Calculations on a (100) slab of strontium rhodium germanide (SrRhGe₃) (I4mm) (4.4 Å thin film) with HISS yield a DOS within ~0.2 eV of EF of 0.475 states/eV per atom.

With WC, we obtain for MgGeSb₂ (P3m1) a DOS within ~0.2 eV of EF of 0.433 states/eV per atom and an avg. Fermi velocity vF of 3.301 10⁵ m/s.

Calculations on intermetallic ZrMnCu₄ (F4̄3m) with HSE yield a DOS within ~0.4 eV of EF of 0.435 states/eV per atom, a spin polarization P close to the Fermi level of -23.22 % and a largest local spin magnetic moment μ_spin of 4.432 μB.

Calculations on Er substituting for Ti (6-fold site) in TiO2(B) (C2/m) (1 in 12) with r²SCAN yield a net μ_spin per cell of 4 μB and a largest local spin magnetic moment μ_spin of 3.306 μB.

Calculations on the (100) surface of GeSe (Imm2) (11.3 Å film) with GGA-PBEsol yield a conduction band minimum below the vacuum level of 4.38 eV. Measurements on GeSe (Pnma) find an electron affinity of 4.27 eV (ionisation energy less the band gap).

Calculations on the (100) intermetallic La₃Ni₇Cu₂ surface (C2/m) (12.3 Å thin film) with r²SCAN yield a surface energy of 1.38 J/m².

Calculations on a neutral Hf interstitial in Mg3HfZr12 (P4/mmm) (32-atom cell) with r2SCAN+rVV10 yield a DOS within ~0.4 eV of EF of 1.083 states/eV per atom.

Calculations on the (112̄0) ilmenite-type ZnSiO₃ surface (R3̄) (7.1 Å thin film) with DFT-LDA yield a computed energy band gap of 2.89 eV.

With PBEsol+DMFT, we obtain for a neutral Ir vacancy (site 1 of 3) in Y2MnIr4Si3 (P-4m2) (30-atom cell) (remark: not the ground state) a maximum PM-phase persistent d-shell moment of 3.352 μB and a maximum equal-time d-shell moment of 3.565 μB.

With r2SCAN+rVV10, we obtain for As_{S} (site 3 of 5) in a sheet of ordered Hf₀.₅Zr₀.₅S₁.₂₅Te₀.₇₅ (1 in every 15 substituted) an electron work function of 5.57 eV.

With HSE, we obtain for Al_{Ge} in alpha-ThSi2-type LaGe₂ (1 in every 20 substituted) an energy of substitution of -0.08 eV.

With HSE, we obtain for the (110) intermetallic Nb₂IrPd surface (P4/mmm) (7.9 Å thin film) a computed energy band gap of 0.00 eV.